With DFT (PBEsol), we obtain for silicon on the phosphorus site (SiP) in Al7PAs6 (Cm) (1/5 substitution) a substitutional energy of 2.4 eV.
With r2SCAN meta-GGA, we obtain for a neutral Mg vacancy (next to 2 Ag, 5 La, 4 Mg and 1 Pt) in Mg4La2PtAg (Amm2) (32-atom cell) an average outward relaxation of the first-neighbor shell around the defect of -0.011 angstrom and a maximum change in position of a host atom of 0.132 angstrom.
Calculations on a neutral vacancy on the molybdenum sublattice (VMo) in Cu2Co2MoTi3 (P4mm) (32-atom supercell) with DFT (PBEsol) yield an average DOS within approximately ±0.4 eV of the Fermi level of 0.879 states/eV per atom, a near-E_F spin polarization of -6.32 %, a cell spin magnetic moment of 3.386 Bohr magnetons and a largest single-site spin moment (m_max) of 0.682 Bohr magnetons.
With HSEsol, we obtain for a (001) film of Sr5Sn2 (about 8 Å thick, with Pb for the outermost Sn) a calculated lowest direct bandgap of 0.229 eV.
With r2SCAN meta-GGA, we obtain for a neutral Cu-on-Pt antisite (next to 8 Al and 2 Ir) in IrPt2CuAl8 (C222) (36-atom cell) an average outward relaxation of the first-neighbor shell around the defect of -0.018 angstrom and a maximum change in position of a host atom of 0.138 angstrom.
With HSE06 hybrid DFT, we obtain for the SnCu2S2Se(1 1 0) surface (Cmc2_1) (5.8 Å thick film) a calculated lowest direct bandgap of 1.641 eV.
With DFT (PBEsol), we obtain for iron on the nickel site (FeNi) (site 2 of 3) in Ni3Pd3GeSi5 (P4mm) (1/12 substitution) a substitutional energy of -0.3 eV.
With r2SCAN meta-GGA, we obtain for silicon on the gallium site (SiGa) in AlGa2In2Sb5 (I-4m2) (1/6 substitution) a lattice constant a of 4.474 angstrom, a c of 31.53 angstrom, a mean dopant-site bond length (CN = 4) of 2.653 angstrom and a relative change in volume per atom of 0.496 %.
Calculations on the (001) surface of FeTeO3F (P21/c) (6.2 Å film) with HSE06 hybrid DFT (remark: not the ground state) yield a net magnetization of 0.8 μB per atom.
Calculations on the AlInAsSb(1 0 0) surface (Pmmn) (17.5 Å thick film) with HISS (remark: doubtful: it includes the strain energy of another functional's geometry) yield a γ_surf of 0.3 J/m².
With r2SCAN meta-GGA, we obtain for bromine on the selenium site (BrSe) in Cu3AsSe4 (P-43m) (1/16 substitution) a substitutional energy of -0.4 eV.
With r2SCAN meta-GGA, we obtain for a neutral germanium antisite on the indium site (GeIn) (site 2 of 2) in SnIn2GeTe4 (P2/m) (32-atom supercell) an average outward relaxation of the first-neighbor shell around the defect of -0.057 angstrom and a maximum change in position of a host atom of 0.071 angstrom.
Calculations on the AgPt(10-11) surface (R-3m) (7.2 Å thick film) with DFT (PBEsol) yield a γ_surf of 1.6 J/m².
With r2SCAN meta-GGA, we obtain for D03-ordered triiron aluminide an average DOS within approximately ±0.4 eV of the Fermi level of 0.763 states/eV per atom, a near-E_F spin polarization of -54.52 % and a largest single-site spin moment (m_max) of 2.632 Bohr magnetons. In the lab, Fe3Al (Fm-3m) shows an ordered moment of 1.5 μB (for Fe).
With r2SCAN meta-GGA, we obtain for gold on the cobalt site (AuCo) (site 3 of 5) in Co5Rh2Ru3 (P3m1) (with 20% gold) a lattice constant a of 2.665 angstrom, a c of 21.31 angstrom, a mean dopant-site bond length (CN = 12) of 2.795 angstrom and a relative change in volume per atom of 6.114 %.
Calculations on the Al4AgNiCo2(1 0 0) surface (Cmmm) (15.1 Å thick film) with r2SCAN meta-GGA yield an average DOS within approximately ±0.2 eV of the Fermi level of 0.477 states/eV per atom.